Calculated properties

With PBE, we obtain for beta-FeB in Pnma (spins alternating (010) planes) a volumetric mass density of 6.955 g/cm³ and an average nearest-neighbor distance of 1.965 angstrom. Experimentally, FeB (orthorhombic, Pnma) has a density of 6.73 g/cm³ (theoretical density).

With MACE-MPA-0 (machine-learned potential), we obtain for Ga1 In2 O6 Y1 in R3, No. 146 a K0 of 156 GPa.

Calculations on Fe1 Mn1 Ni2 in Pmmm, No. 47 (-3.6% uniaxial strain along [001]) with PBE yield a total magnetic moment per atom of 1.77 μB/atom.

With LDA, we obtain for Bi2 Fe1 O6 Sc1 in R3, No. 146 (+2% biaxial strain in the (0001) plane) (remark: not the ground state) a max. atomic spin moment ms of 4.079 Bohr magnetons.

With PBEsol, we obtain for Ce1 Zr1 in R-3m, No. 166 (+1% biaxial strain in the (0001) plane) a cell volume per atom of 24.2 Å³ per atom.

Calculations on C1 Ge1 Si2 in P3m1, No. 156 (+1% biaxial strain in the (0001) plane, other dimensions held) with LDA yield a D(E) averaged from about 0.4 eV below to about 0.4 eV above EF of 0.226 states/eV per atom.

Calculations on Ir1 O4 Ti1 in Cmmm, No. 65 (+1% uniaxial strain along [001]) with PBEsol yield a first-shell Ir bond distance (max.) of 1.981 angstrom and an average strain perpendicular to the loading direction of -0.345 %.

Calculations on Cl1 Cr2 Sb1 in R-3m, No. 166 with PBEsol yield a D(E) averaged from about 0.2 eV below to about 0.2 eV above EF of 0.340 states/eV per atom, an average Fermi velocity of 3.364 10⁵ m/s, a spin polarization near the Fermi level of 72.55 % and a max. atomic spin moment ms of 3.695 Bohr magnetons.

With vdW-DF-C09, we obtain for Mg3Hf2O7 in Cmc21 (+4.5% biaxial strain in the (001) plane, other dimensions held) a calculated electronic band gap of 3.58 eV.

With PBEsol, we obtain for Ba1 O6 Pb1 Ti2 in P4/mmm, No. 123 (-0.75% biaxial strain in the (001) plane) a strain component in the direction normal to (001) of 0.581 %.

With LDA, we obtain for B2 NiTi in Pm-3m a cell volume per atom of 12.7 Å³ per atom. In experiments on NiTi (P21/m), the volume is 13.64 Å³/atom (diffraction).

Calculations on ordered Hf0.75Zr0.25O2 in P-42m, No. 111 (+1.6% biaxial strain in the (001) plane) with HSE06@PBE yield a calculated electronic band gap of 6.09 eV.

Calculations on ordered Ga0.5Al0.5N in P3m1, No. 156 (-1.2% biaxial strain in the (0001) plane) with PBE yield a cell volume per atom of 11.0 Å³ per atom.

With PET-OMat-S (machine-learned potential), we obtain for CoNiSe2 in P-3m1 (+1% biaxial strain in the (0001) plane) a strain energy per atom of 1.610 meV atom⁻¹ and a ⟨σ∥⟩ (tension positive) of 1.710 GPa.

Calculations on B2 Cr1 Zr2 in P4/mbm, No. 127 (+3% biaxial strain in the (001) plane) with PBEsol (remark: not the ground state) yield a D(E) averaged from about 0.2 eV below to about 0.2 eV above EF of 0.689 states/eV per atom, a spin polarization near the Fermi level of -47.86 % and a max. atomic spin moment ms of 1.096 Bohr magnetons.

Calculations on C2 Co3 Fe3 Pb2 in P-4m2, No. 115 with PBEsol yield a total magnetic moment per atom of 0.22 μB/atom.

Calculations on As1 Ga2 N1 in P-4m2, No. 115 (+2.25% shear strain between [001] and [110]) with PBE+D4 yield a strain energy per atom of 1.352 meV atom⁻¹ and a σ_shear of 1.400 GPa.

With WC, we obtain for a 2D slab of Hf1 Se2 Ta1 Te2 (+4% uniaxial strain along a shortest lattice vector) a D(E) averaged from about 0.2 eV below to about 0.2 eV above EF of 0.479 states/eV per atom.

Calculations on A15 Nb3Pb in Pm-3n with PBEsol yield a D(E) averaged from about 0.2 eV below to about 0.2 eV above EF of 1.367 states/eV per atom.

Calculations on TaReMoP3 in Amm2 with r2SCAN yield a D(E) averaged from about 0.2 eV below to about 0.2 eV above EF of 0.370 states/eV per atom.

With PBEsol, we obtain for O6 Sn1 Sr2 Zr1 in I4/m, No. 87 a volumetric mass density of 5.948 g/cm³, an average nearest-neighbor distance of 2.165 angstrom, a lattice parameter along the a axis of 5.710 angstrom, a c-axis lattice parameter of 8.240 angstrom and a ⟨d⟩ from the Zr site to its 6 NNs of 2.070 angstrom.

Calculations on I1 Li1 O4 in I41/a, No. 88 with SevenNet-0 (machine-learned potential) yield a cell volume per atom of 15.6 Å³ per atom. Experimentally, I1 Li1 O4 (P21/c) has a volume of 14.40 Å³/atom (diffraction).

With PBE+D3, we obtain for LiCl in F-43m a cell volume per atom of 20.0 Å³ per atom. Experimentally, LiCl (Fm-3m) has a volume of 17.00 Å³/atom (diffraction).

With WC, we obtain for ordered W0.5Mo0.5 in R-3m, No. 166 a D(E) averaged from about 0.4 eV below to about 0.4 eV above EF of 0.569 states/eV per atom.

Calculations on disilver selenide in I4/mmm, No. 139 (+1% biaxial strain in the (001) plane) with PET-OMat-S (machine-learned potential) yield a lowest optical phonon frequency at Γ (imaginary shown as negative) of 28.92 1/cm.

With SevenNet-0 (machine-learned potential), we obtain for Ir1 Li2 O6 Os1 in R-3, No. 148 (-3% biaxial strain in the (0001) plane) a strain energy per atom of 8.954 meV atom⁻¹ and a ⟨σ∥⟩ (tension positive) of -4.816 GPa.

Calculations on As2 Cl2 Pb1 V1 in P2/m, No. 10 (at 0.5 GPa) with HSE06 yield a total magnetic moment per atom of 0.23 μB/atom.

With optB88-vdW, we obtain for ordered W0.375Mo0.625N in P3m1, No. 156 (+3% biaxial strain in the (0001) plane) (remark: doubtful: the average over energy may be far from the value at the Fermi level itself, and can even change the other way) a D(E) averaged from about 0.4 eV below to about 0.4 eV above EF of 0.386 states/eV per atom.

With PBE, we obtain for cubic ZrO2 in Fm-3m (remark: doubtful: it includes the strain energy of another functional's geometry) a ΔE (vs. P21/c phase) of 66.35 meV atom⁻¹.

Calculations on InGaAlN3 in P3m1 (-2.4% uniaxial strain along [0001]) with PBEsol yield a calculated electronic band gap of 0.95 eV.

Calculations on double perovskite Ba2ScNbO6 with MACE-MPA-0 (machine-learned potential) yield a cell volume per atom of 14.4 Å³ per atom.

With PBE, we obtain for Al2 As1 Ga2 P3 in Fmm2, No. 42 (+2% uniaxial strain along [010]) a lattice parameter along the a axis of 7.869 angstrom, a b lattice parameter of 8.029 angstrom, a c-axis lattice parameter of 11.02 angstrom, a volumetric mass density of 3.448 g/cm³, an average nearest-neighbor distance of 2.400 angstrom and a shortest Ga nearest-neighbour distance of 2.390 angstrom.